Zr3AsSe3 (space group P3m1) was studied in r2SCAN, where its RMS Fermi velocity vF,rms equals 2.21 10⁵ m/s and its anisotropy ratio of the plasma frequency (max/min) equals 7.36.
orthorhombic MgGeN2 was studied in r2SCAN, where its calculated electronic band gap equals 3.35 eV. Experimentally, MgGeN2 (Pna21) has a band gap of 4.28 eV (film, optical transmittance).